Computed values

Crystal & Space group & System & lab value & Theory & Remark & Result \\
\hline
copper cobalt sulfide (CuCo$_2$S$_4$) & Fd$\bar{3}$m & silicon atom occupying a cobalt lattice site, x_Si = 12.5% & - & LAK & - & density of states within about 0.4 eV of the Fermi energy 0.398 states/eV per atom \\
CoNiAl$_2$ & P4/mmm & neutral interstitial hydrogen atom, 32 atoms per supercell, pure elements as reference & - & GGA-PBE & - & formation energy 0.7 eV \\
Cd10Hg2SeSTe10 & P1 & - & - & GGA-PBEsol & - & ΔH$_f$ -0.3 eV per atom \\
MgAg2Cd & Fm-3m & (110) surface, 9.3 Å film & - & LDA (VWN) & - & calculated E$_g$ 0.0 eV \\
InGaN$_2$ & P3m1 & neutral gallium vacancy defect (site 1 of 3), 36 atoms per supercell, pure elements as reference & - & LDA & - & formation energy 7.7 eV \\
Ti$_2$NbCN$_2$ & P3m1 & - & - & GGA-PBE & - & unit-cell edge length a 3.064 angstrom; c lattice constant 7.519 angstrom \\
zirconium oxide (ZrO$_2$) & P$\bar{3}$m1 & nitrogen atom occupying an oxygen lattice site, x_N = 16.7% & - & AM05 & - & total spin magnetic moment of the cell 1 μ_B; maximum spin magnetic moment on a single atom 0.611 μ_B \\
WGeSi & P4/nmm & - & - & GGA-PBEsol & - & unit-cell edge length a 3.254 angstrom; c lattice constant 8.033 angstrom; density 11.11 g/cc; mean nearest-neighbor separation 2.601 angstrom; minimum distance between any two atoms 2.583 angstrom \\
MgCd$_2$ZnTe$_2$Se$_2$ & P1 & - & - & MACE-MPA-0 (machine-learned potential) & - & ΔH$_f$ -0.7 eV per atom \\
3R-silver gallium oxide & - & - & a = 2.989, c = 18.523 Å (3-layer polytype, powder XRD) & GGA-PBEsol & - & unit-cell edge length a 2.987 angstrom; c lattice constant 18.55 angstrom \\
Sn$_4$SSe$_7$ & Pm & neutral tin vacancy defect (site 1 of 4), 24 atoms per supercell, pure elements as reference & - & r2SCAN+rVV10 & doubtful: it includes the strain energy of another functional's geometry & formation energy 3.1 eV \\
Li2HfF6 & P-31m & (11-20) surface, 10.1 Å film & - & HSE06@PBE & - & E$_{vac}$ − E$_{VBM}$ 9.4 eV \\
Ga$_4$AlAs$_5$ & Cm & - & - & GGA-PBE & - & lowest optical phonon frequency at Γ (imaginary shown as negative) 67.78 cm⁻¹ \\
BiFeO$_2$S & P4mm & neutral bismuth on the iron site, 30-atom host supercell & - & r²SCAN & - & calculated width of the largest electronic gap close to E$_F$ 0.594 eV; calculated E$_{LUMO}$ − E$_{HOMO}$ 0.594 eV \\
CrAlB3 & Cm & (010) surface, 5.9 Å film & - & LDA & doubtful & vacuum work function 4.4 eV \\
iridium dioxide (IrO$_2$) & P4$_2$/mnm & hydrogen atom occupying an oxygen lattice site, 1 of 16 replaced & - & r²SCAN & - & substitutional energy 2.9 eV \\